Crystal	Symmetry	Case	experimental value	Method	Remark	Result
CSi2O6	C222	-	-	GGA-PBEsol	-	wavenumber of the lowest-lying optical phonon at the Brillouin zone centre (negative if imaginary) -149.8 cm^-1
IrTaS₄	Pmn2₁	+1.6% biaxial strain parallel to (001)	-	PBE+D3(BJ)	-	unit-cell parameter a 3.516 angstrom; lattice constant b 11.41 angstrom; length of lattice vector c 11.35 angstrom; density ρ 7.311 g/cm³; mean NN distance 2.395 angstrom; shortest S–neighbor distance in the first coordination shell 2.342 angstrom
AlB3N3P	Imm2	at 3 GPa	-	GFN1-xTB (tight binding)	-	harmonic average of the effective mass of holes over crystal directions 1.019 m_0
Ca₃CSe	Pm3̄m	lattice parameters set to Ca₃CTe values	-	PET-OMat-S (machine-learned potential)	without LO-TO splitting	highest optical phonon frequency at Γ 346 cm^-1
SrMgF4	R-3m	-	-	GGA-PBEsol	without LO-TO splitting	highest optical phonon frequency at Γ 389 cm^-1
Al₂GaInO₆	R3	-	-	SevenNet-l3i5 (machine-learned potential)	-	bulk elastic modulus 196 GPa
Pb2SeSO6	Pm	-2% biaxial strain in the (010) plane	-	GGA-PBEsol	-	total energy per atom referenced to zero strain 4.534 meV/atom; average in-plane stress (tensile positive) -2.394 GPa
alpha-elemental iron	-	P = 8 GPa	Fe (Im-3m) at ambient pressure: volume 11.73 Å³/atom (diffraction)	RPBE	-	mean atomic volume 11.2 Å^3/atom
NiAs-type VS	P63/mmc	-	-	GGA-PBE	-	near-Fermi-level density of states (DOS, window half-width ≈ 0.2 eV) 0.780 states/eV per atom; Fermi-surface average of vF 3.428 10⁵ m/s
CsKHfF6	P3m1	-2.4% biaxial strain in the (0001) plane	-	GGA-PBEsol	-	mean atomic volume 17.3 Å^3/atom
InGaSeTe	P3m1	-	-	r²SCAN	-	calculated VBM–CBM gap 0.39 eV
InSc₄AlN₆	C2/m	-	-	MACE-MPA-0+D3(BJ) (machine-learned potential)	-	Hill shear modulus 146.1 GPa; E_Hill 358.4 GPa; Poisson's ratio (Hill) 0.227; polycrystalline longitudinal elastic wave velocity vl 8.948 km s⁻¹; isotropic aggregate VS 5.320 km s⁻¹; Debye temperature ΘD from the average sound velocity 791.5 K
Zn4SeTe3	P-4m2	-	-	Stillinger-Weber (force field)	-	mean atomic volume 26.9 Å^3/atom
PbCdPSb	R3m	-	-	GGA-PBE	-	near-Fermi-level density of states (DOS, window half-width ≈ 0.2 eV) 0.386 states/eV per atom; Fermi-surface average of vF 4.388 10⁵ m/s
SnSiC2	P63mc	-1.6% biaxial strain in the (0001) plane	-	PBE+D3(BJ)	-	total energy per atom referenced to zero strain 8.760 meV/atom; average in-plane stress (tensile positive) -6.859 GPa
Li4Br3Cl	Pm-3m	-	-	HSE	-	calculated Eg (direct) 6.445 eV
LaPdIn	P-62m	-	-	PET-MAD-S 1.6 (machine-learned potential)	-	formation energy per atom -0.89 eV atom⁻¹
strontium titanium oxide	Amm2	-	SrTiO3 (cubic perovskite, Pm-3m): band gap 3.2 eV	GLLB-SC	-	calculated VBM–CBM gap 4.00 eV
WNbO₅	I4mm	P = 3 GPa	-	GGA-PBEsol	-	near-Fermi-level density of states (DOS, window half-width ≈ 0.2 eV) 0.264 states/eV per atom
Hf2NbVO8	Cmm2	-2% uniaxial strain along [100]	-	PET-OMat-S (machine-learned potential)	-	mean atomic volume 12.0 Å^3/atom
Ti2CO2	I-4m2	+2% uniaxial strain along [100]	-	r²SCAN	-	calculated VBM–CBM gap 1.23 eV
potassium bromide	Pm3̄m	-	-	WC	doubtful: it includes the strain energy of another functional's geometry	energy relative to the rock-salt phase 38.34 meV/atom
Ni3Cu3Al2	R3m	at 3 GPa	-	LDA	-	mean atomic volume 10.9 Å^3/atom
ordered Ge₂.₅Sn₀.₅N₄	Pm	+0.5% biaxial strain parallel to (100)	-	GGA-PBE	-	maximum distance from Sn to its first-shell neighbors 2.045 angstrom; strain along the (100) plane normal -0.412 %
GaSc₂YN₄	I4̄m2	-	-	PET-OMat-S+D3(BJ) (machine-learned potential)	-	wavenumber of the lowest-lying optical phonon at the Brillouin zone centre (negative if imaginary) -138.8 cm^-1
TaTiSi₂	Immm	+2% biaxial strain parallel to (010)	-	LDA	-	near-Fermi-level density of states (DOS, window half-width ≈ 0.2 eV) 0.553 states/eV per atom; Fermi-surface average of vF 5.194 10⁵ m/s
gallium mononitride	-	-	shear modulus 123 GPa (isotropic average of measured elastic constants), Young's modulus 294 GPa, C11 390 GPa (298 K), C12 145 GPa (wurtzite), C13 106 GPa (wurtzite, single crystal, bulk)	GGA-PBE	-	Hill shear modulus 104.5 GPa; E_Hill 260.4 GPa; C11 323.0 GPa; C12 111.7 GPa; C13 78.17 GPa
AgW₃	P2/m	-	-	EAM (force field)	-	mean atomic volume 16.7 Å^3/atom
ZnCdSeTe	R3m	-	-	MACE-MPA-0+D3(BJ) (machine-learned potential)	-	mean atomic volume 28.7 Å^3/atom
ZrSi₃O₈	C2	-	-	GGA-PBEsol	-	mean atomic volume 17.8 Å^3/atom
Zr₂CaSrO₆	Cmmm	-	-	GGA-PBE	-	harmonic average of the effective mass of holes over crystal directions 1.301 m_0; ΔE relative to P4/mmm -62.82 meV/atom
Ga6AlP3As4	R3m	+1% biaxial strain in the (0001) plane	-	GGA-PBEsol	-	mean atomic volume 21.9 Å^3/atom